Computed values

MgZn2O3 (I-4m2) (-2.25% biaxial strain in the (110) plane, other dimensions held) was studied in BLYP, where its theoretical smallest direct gap equals 1.751 eV. In experiments on MgZn2O3 (alloy, P63mc), the band gap is 3.99 eV (film, optical transmission).